Computed values

GaAgBeS<sub>3</sub> (P-1) by DFT-LDA => computed direct gap E<sub>g</sub>,dir 1.940 eV
ordered Ge<sub>0.25</sub>Si<sub>0.75</sub> (R3m), (11-20) face, 9.7 Å film, hydrogen-capped by HSE06@PBE => computed direct gap E<sub>g</sub>,dir 1.652 eV
Ca2Y2CAs2 (P-6m2), (11-20) surface, 4.2 Å film by DFT-LDA => computed direct gap E<sub>g</sub>,dir 0.265 eV
CaZn2Sb2 (P-3m1), (11-20) surface, 6.6 Å film by DFT-LDA => computed direct gap E<sub>g</sub>,dir 0.625 eV; vs experiment: bulk CaZn2Sb2 (P-3m1): band gap = 0.26 eV (polycrystal, thermal gap from the Seebeck maximum)
GaAuSTe (R3m), (11-20) face, 4.3 Å film by GGA-PBE => computed direct gap E<sub>g</sub>,dir 1.828 eV
Au<sub>4</sub>N<sub>3</sub>F<sub>3</sub> (C2) by GGA-PBE (remark: doubtful: the gap is so narrow that the bands may be crossed or inverted) => computed direct gap E<sub>g</sub>,dir 0.284 eV
CsLuS2 (R-3m), (11-20) surface, 4.0 Å film by GGA-PBE => computed direct gap E<sub>g</sub>,dir 2.853 eV
zinc-blende SiGe (F-43m), (110) surface, 15.9 Å film, hydrogen-capped by r²SCAN => computed direct gap E<sub>g</sub>,dir 1.101 eV
wakefieldite (VYO<sub>4</sub>), (100) face, 7.1 Å film by GGA-PBEsol => computed direct gap E<sub>g</sub>,dir 3.293 eV; vs experiment: bulk VYO4 (zircon, I41/amd): band gap = 3.8 eV (single crystal, optical absorption and reflectance)
AgLiS (Cmcm), (100) surface, 9.0 Å film by HSE06@PBE => computed direct gap E<sub>g</sub>,dir 3.019 eV
YBiSSe2 (R3m) by HSE06@PBE => computed direct gap E<sub>g</sub>,dir 1.684 eV
B<sub>2</sub>AlN<sub>3</sub> (I-4m2), (100) face, 6.8 Å film by PBE0@PBE => computed direct gap E<sub>g</sub>,dir 3.572 eV
ZnCd<sub>2</sub>S<sub>3</sub> (I-4m2), (100) face, 8.1 Å film by HSEsol => computed direct gap E<sub>g</sub>,dir 2.720 eV
ZnCdMg<sub>2</sub>O<sub>4</sub> (P4mm), (110) face, 6.6 Å film by GGA-PBE => computed direct gap E<sub>g</sub>,dir 1.666 eV
Al2InGaTeSe3 (Cm), sheet, 1 layer by HSE06@PBE => computed direct gap E<sub>g</sub>,dir 2.532 eV
alpha-PbO, 2D slab, 3 layers by HSE06@PBE => computed direct gap E<sub>g</sub>,dir 3.020 eV; vs experiment: bulk PbO (P4/nmm): smallest direct gap = 2.84 eV (300 K, optical absorption)
6H-PbI<sub>2</sub>, 2D slab, 3 layers by DFT-LDA => computed direct gap E<sub>g</sub>,dir 2.187 eV; vs experiment: PbI2 (R-3m): band gap = 2.8 eV (film, 2 layers, scanning tunnelling spectroscopy)
Al<sub>6</sub>As<sub>5</sub>P (Cm), (010) face, 6.0 Å film by GGA-PBE => computed direct gap E<sub>g</sub>,dir 0.435 eV
In<sub>2</sub>CuAgS<sub>4</sub> (I-4) by PBE+D3(BJ) (remark: doubtful: the gap is so narrow that the bands may be crossed or inverted) => computed direct gap E<sub>g</sub>,dir 0.134 eV
ordered Cd<sub>0.5</sub>Zn<sub>0.5</sub>Te (P3m1) by HSEsol => computed direct gap E<sub>g</sub>,dir 1.379 eV
ordered AlP<sub>0.5</sub>As<sub>0.5</sub> (P3m1), (11-20) face, 7.8 Å film by r²SCAN => computed direct gap E<sub>g</sub>,dir 2.104 eV
cubic BAs (F-43m), (110) face, 8.5 Å film by DFT-LDA => computed direct gap E<sub>g</sub>,dir 1.251 eV; vs experiment: bulk BAs (F-43m): smallest direct gap = 4.12 eV (298 K, ellipsometry)
ZrHf<sub>2</sub>Se<sub>6</sub> (C2/m) by HSE06@PBE => computed direct gap E<sub>g</sub>,dir 1.235 eV
Cu<sub>2</sub>KRbO<sub>4</sub> (Amm2), (010) face, 11.7 Å film by GGA-PBEsol => computed direct gap E<sub>g</sub>,dir 0.731 eV
Ga<sub>2</sub>InN<sub>3</sub> (Cmc2<sub>1</sub>) by HSE06@PBE => computed direct gap E<sub>g</sub>,dir 2.152 eV
GeSi2N4 (P21/m), (010) surface, 6.0 Å film by HSE06@PBE => computed direct gap E<sub>g</sub>,dir 2.797 eV
scrutinyite (PbO<sub>2</sub>), (100) face, 10.1 Å film by HSE => computed direct gap E<sub>g</sub>,dir 1.015 eV
B2NP (P3m1) by HSE => computed direct gap E<sub>g</sub>,dir 1.810 eV
K3P (P63/mmc), (0001) surface, 20.3 Å film by GGA-PBEsol => computed direct gap E<sub>g</sub>,dir 0.323 eV
InAs, (110)-oriented film, about 9 Å thick by GGA-PBEsol => computed direct gap E<sub>g</sub>,dir 0.830 eV
CdZn2SSe2 (P3m1), (11-20) surface, 8.1 Å film by GGA-PBEsol => computed direct gap E<sub>g</sub>,dir 1.790 eV
HfGeO<sub>4</sub> (Cmmm), (100) face, 9.8 Å film by optB88-vdW => computed direct gap E<sub>g</sub>,dir 0.383 eV